[r²SCAN+rVV10] RhSeCl (P63mc): V/N = 20.8 Å³ per atom
[r2SCAN] Pd2GdS (#63): formation energy = -1.15 eV per atom
[PBE] FeMoP (#62): magnetic moment = 0.00 Bohr magnetons per atom
[DD-r²SCANH with spin-orbit coupling] zinc-blende CuCl: Eg^dir − Eg (DD-r2SCANH) = 0.00 eV
[HSE06] Zn5(ClO4)(NO3)9 (P1): calculated E_gap = 4.42 eV
[HSE06] GaIn3P4 (#215): calculated lowest direct bandgap = 1.58 eV, crystal density = 4.60 g cm⁻³; vs observed: In0.75Ga0.25P (P63mc): band gap = 1.6 eV (nanostructure, 10 K, photoluminescence assigned to band-to-band emission)
[r2SCAN] RbCu2O2F (I41md): V/N = 14.9 Å³ per atom
[HSE06] CsPbF3 (P63/mmc): magnetic moment = 0.00 Bohr magnetons per atom
[r2SCAN] Sn2GeO6 (#136): calculated lowest direct bandgap = 1.82 eV
[DD-r²SCANH] CaKCl3 (#62): calculated E_gap = 9.12 eV
[HSEsol] SrK2Br4 (#122): magnetic moment = 0.00 Bohr magnetons per atom
[r2SCAN] AlPdSc (#189): crystal density = 5.63 g cm⁻³, decomposition energy ΔEd (compound minus competing phases) = 18 meV/atom, cohesive energy = 4.78 eV per atom, density of states at the Fermi level = 0.76 per eV per atom
[PBE] Al2Ba3Ge2 (#71): formation energy = -0.49 eV per atom
[r²SCAN+U] MoPdBa2O6 (#225): formation energy = -2.28 eV per atom
[r2SCAN] LiAl2SbO6 (R3): calculated lowest direct bandgap = 4.09 eV
[r2SCAN] Li3RbSiO4 (#3): magnetic moment = 0.00 Bohr magnetons per atom
[HSE06] TlCs3PoS (#31): calculated lowest direct bandgap = 2.26 eV
[r2SCAN] ThRu3B2 (P6/mmm): crystal density = 11.41 g cm⁻³, decomposition energy ΔEd (compound minus competing phases) = 18 meV/atom, cohesive energy = 6.75 eV per atom, density of states at the Fermi level = 0.64 per eV per atom
[HSE06] LaBaS2Cl (#62): calculated E_gap = 2.81 eV
[r2SCAN] LiMgF3 (R3c): shear modulus G = 49.8 GPa, E = 125 GPa
[r2SCAN] ReBe2N3 (#194): magnetic moment = 0.00 Bohr magnetons per atom
[AFQMC on cohesion (against r²SCAN)] K2NaAlH6 (Fm-3m): ΔE_coh (AFQMC − DFT) = 0.02 eV per atom
[PBE] EuTmCuTe3 (Cmcm) (remark: 4f moments left out): maximum local magnetic moment = 6.89 Bohr magnetons, saturation magnetic polarisation Js = 0.47 T, energy of the lowest non-ferromagnetic order relative to the ferromagnetic state = 1 meV per magnetic atom
[HSE06+D3] Cd2SrI6 (#164): formation energy = -1.06 eV per atom